At the PET-OMat-S (machine-learned potential) level, a CeCu₂Si₂(100) slab [I4/mmm, tetragonal] (4.0 Å thick) shows an E$_{surf}$ of 1.4 J/m2.
At the HISS level, a (11$\bar{2}$0) surface slab of CaNbB$_4$ (ca. 8 Å thick, outermost calcium exchanged for barium) shows a WF of 2.6 eV.
At the DFT-PBEsol level, the neutral point defect $\mathrm{v_{Sr}}$ in tetragonal SrPtZn [P4/nmm, tetragonal] (24-atom host supercell) shows a density of states N(E) averaged over approximately E$_F$ ± 0.4 eV of 0.347 states/eV per atom.
According to LAK, the point defect $\mathrm{Rh_{Co}}$ in tetragonal Zr$_4$CoP [P4/mcc, tetragonal] (1 in every 4 substituted) has a density of states N(E) averaged over approximately E$_F$ ± 0.4 eV of 0.881 states/eV per atom.
At the DFT-PBEsol level, a (0 1 0)-oriented surface of monoclinic ZrO$_2$ [C2/m, monoclinic] (film 11.8 angstroms in thickness) shows a computed minimum direct band gap of 3.757 eV. Measurements on bulk ZrO2 (monoclinic, P21/c) find a smallest direct gap of 5.3 eV (electron energy loss spectroscopy).
According to DFT-r2SCAN, the neutral point defect $\mathrm{H_{i}}$ in tetragonal PtNi$_4$ [I4/m, tetragonal] (30-atom host supercell) has a largest host-atom relaxation distance of 0.053 Å.
According to DFT-PBEsol, Fe5Pt4Pd [P2/m] has a longitudinal wave velocity of the polycrystalline aggregate of 5.059 km/s, a v$_t$ (polycrystal) of 2.727 km/s and a Debye temperature Θ$_D$ from the average sound velocity of 381.8 K.
At the vdW-DF-cx level, the neutral point defect $\mathrm{v_{La}}$ in orthorhombic La$_2$Pt$_3$IrSn$_4$ [C222, orthorhombic] (30-atom host supercell) shows a density of states N(E) averaged over approximately E$_F$ ± 0.4 eV of 0.582 states/eV per atom.
At the SevenNet-0 (machine-learned potential) level, orthorhombic Sc$_2$Pd$_2$Ga [Immm, orthorhombic] shows a polycrystalline shear modulus in the Voigt-Reuss-Hill approximation of 17.53 GPa, an E$_{VRH}$ of 49.78 GPa, a ν$_H$ of 0.419, a longitudinal wave velocity of the polycrystalline aggregate of 4.350 km/s, a v$_t$ (polycrystal) of 1.620 km/s and a Debye temperature Θ$_D$ from the average sound velocity of 206.9 K.
At the HISS level, the point defect $\mathrm{Fe_{W}}$ in tetragonal TiNbWAl$_5$ [P4/mmm, tetragonal] (1 in every 4 substituted) shows a density of states N(E) averaged over approximately E$_F$ ± 0.4 eV of 0.270 states/eV per atom, a spin polarisation in the vicinity of the Fermi level of 1.98 %, a net spin magnetisation per cell of 4.941 μB and a maximum local spin moment of 3.391 μB.
According to HISS, monoclinic SrAg$_2$Te$_2$ [C2/c, monoclinic] has a computed minimum direct band gap of 2.127 eV.
According to PET-OMat-S (machine-learned potential), the (001) surface of Ti5Ir6Zn [Immm] (6.2 Å film) has an E$_{surf}$ of 2.3 J/m2.
At the DFT-PBEsol level, tetragonal AuAgIn [I4mm, tetragonal] shows an E$_f$ of -0.1 eV per atom.
According to SCAN+rVV10, a (1 1 0)-oriented surface of tetragonal ZrAu [P4/mmm, tetragonal] (film 10.7 angstroms in thickness) has a density of states N(E) averaged over approximately E$_F$ ± 0.2 eV of 1.109 states/eV per atom.
At the DFT (LDA) level, the point defect $\mathrm{Ir_{Ru}}$ in tetragonal W$_2$RuNi [P4/mmm, tetragonal] (1 in every 8 substituted) shows a density of states N(E) averaged over approximately E$_F$ ± 0.4 eV of 0.613 states/eV per atom.
At the DFT-PBEsol level, Mg2CdZnO4 [P3m1] shows an average volume per atom of 13 Å^3/atom.